Calculated properties

| formula | space group | case | theory | remark | result | measured |
|---|---|---|---|---|---|---|
| Np1 Te2 | P4/nmm, #129 | - | r2SCAN | - | volume 30.5 Å3/atom | - |
| Co1 Ta1 | Cmcm, #63 | - | HSE06 | - | DOS near E_F (about ±0.2 eV) 0.232 states/eV per atom; mean magnitude of the group velocity on the Fermi surface 3.415 10⁵ m/s; Voigt–Reuss–Hill shear modulus 119.9 GPa; Hill-averaged Young's modulus 311.1 GPa; ν_VRH 0.297; aggregate compressional wave velocity V_P 5.394 km/s | - |
| B1 In5 P4 Sb2 | Pm, #6 | - | r2SCANh | - | computed energy gap 0.67 eV | - |
| Au2 U1 | P6/mmm, #191 | - | HSE06 | not the ground state; doubtful: it relaxed to a cell whose proportions differ from the given one's by over 8%; without LO-TO splitting | top zone-centre optical mode 148 cm⁻¹ | - |
| Cd1 Ga4 Sb4 Se1 | Cm, #8 | - | SCAN+rVV10 | doubtful: it includes the strain energy of another functional's geometry | formation energy per atom -0.23 eV per atom | - |
| F8 Tl1 V1 | Amm2, #38 | - | LDA | - | computed E_g^dir 2.079 eV | - |
| Pd2 Ta3 | I4/mmm, #139 | - | PBEsol | - | formation energy per atom -0.31 eV per atom | - |
| Au6 In2 Sb1 | C2/m, #12 | - | HSE06 | - | formation energy per atom -0.07 eV per atom | - |
| H1 P1 Rb1 | P1, #1 | - | HSE06 | - | formation energy per atom -0.36 eV per atom | - |
| C2 N2 Nb1 Ti3 | R3m, #160 | -3% strain applied along the [11-20] axis | r2SCAN | - | a-axis length 3.051 Å; c-axis lattice parameter 30.21 Å; D_calc 6.013 g/cm3; average nearest-neighbor distance ⟨d_NN⟩ 2.121 Å; shortest Nb–neighbor distance in the first coordination shell 2.171 Å; distance from Nb to its farthest first-shell neighbor 2.237 Å | - |
| Mn1 Pt1 | P4/mmm, #123 | biaxial ε_∥ = +2%, (100) plane | HSE03 | - | computed energy gap 0.00 eV | unstrained Mn1 Pt1 (P4/mmm): band gap 0 eV (metallic, no gap) |
| Al4 Ni3 Rh1 | P4/mmm, #123 | - | HSE06 | - | lowest zone-centre optic mode frequency (negative when imaginary) 132.2 cm⁻¹ | - |
| C3 Sc1 Tl3 | P63/mmc, #194 | - | PBEsol | - | computed energy gap 0.00 eV | - |
| Hf1 La2 Ni1 O6 | R-3, #148 | - | r2SCAN | not the ground state | net magnetic moment μ 0.20 μB per atom | - |
| Ag1 Al6 Co1 Ru2 | Amm2, #38 | under an applied pressure of 15 GPa | HSE06 | - | computed energy gap 0.00 eV | - |
| Ni2 O6 Y1 | P-31m, #162 | - | PET-OMat-S (machine-learned potential) | - | Voigt–Reuss–Hill shear modulus 58.64 GPa; Hill-averaged Young's modulus 155.9 GPa; second-order elastic constant C11 233.9 GPa; second-order elastic constant C12 117.6 GPa; second-order elastic constant C13 118.7 GPa; second-order elastic constant C33 195.6 GPa | - |
| Cr1 Rh6 Ru2 | C2/m, #12 | biaxial ε_∥ = -1.2%, (001) plane | MS-PBEl | - | DOS near E_F (about ±0.2 eV) 1.033 states/eV per atom | - |
| orthorhombic AgCNS | - | biaxial ε_∥ = +1%, (001) plane | PBEsol | - | electron effective mass 0.65 mₑ | - |
| As2 Cd1 | I4122, #98 | biaxial ε_∥ = -0.8%, (100) plane | HLE17 | - | electron effective mass 0.11 mₑ | unstrained As2 Cd1 (I4122): electron mass 0.2 m_e |
| Co1 O6 Sc2 V1 | R3, #146 | - | HSE06 | doubtful | maximum local spin moment 2.694 Bohr magnetons | - |
| Hf1 Mo4 N2 Si1 | P-6m2, #187 | - | SevenNet-0 (machine-learned potential) | - | volume 13.7 Å3/atom | - |
| Br2 I1 Sn1 | C2/m, #12 | - | HSE06+D3 | - | shortest Br–neighbor distance in the first coordination shell 2.469 Å; distance from Br to its farthest first-shell neighbor 2.469 Å | - |
| Ag3AuIn8 | P422 | - | LDA | - | DOS near E_F (about ±0.4 eV) 0.362 states/eV per atom | - |
| Ir1 Rb1 S2 | P63/mmc, #194 | - | SCAN | - | electron effective mass 0.39 mₑ | - |
| Cl1 K2 N2 | C2/m, #12 | +2.25% strain along [100], no Poisson relaxation | v2-sregTM | - | DOS near E_F (about ±0.2 eV) 0.544 states/eV per atom | - |
| Ta7 Ti3 | C2/m, #12 | - | r2SCAN | - | computed energy gap 0.00 eV | - |
| Mn3 Ni1 Pd2 | Imma, #74 | - | PET-OMat-S (machine-learned potential) | - | lowest zone-centre optic mode frequency (negative when imaginary) 78.94 cm⁻¹ | - |
| Co1 Ge1 Ni2 | P4/mmm, #123 | - | PET-OMat-S (machine-learned potential) | without LO-TO splitting | top zone-centre optical mode 291 cm⁻¹ | - |
| Hg2 Mg1 Te6 Zn3 | C2, #5 | (001)-plane biaxial strain: +1.6%, cell clamped out of plane | HSE06 | - | average nearest-neighbor distance ⟨d_NN⟩ 2.736 Å; shortest Hg–neighbor distance in the first coordination shell 2.852 Å; distance from Hg to its farthest first-shell neighbor 2.862 Å | - |
| Ge1 Mn5 | P-62m, #189 | - | LDA | - | DOS near E_F (about ±0.2 eV) 0.958 states/eV per atom | - |
| Ag1 O3 Te1 | C2/m, #12 | - | r2SCAN+D3(BJ) | - | D_calc 5.857 g/cm3; average nearest-neighbor distance ⟨d_NN⟩ 1.925 Å; a-axis length 6.291 Å; lattice parameter b 7.650 Å; c-axis lattice parameter 7.295 Å; ∠(a, c) of the conventional cell 113.7 deg | - |
| Hf2 Pd1 Si2 | C2/m, #12 | - | MACE-MPA-0 (machine-learned potential) | - | volume 16.7 Å3/atom | - |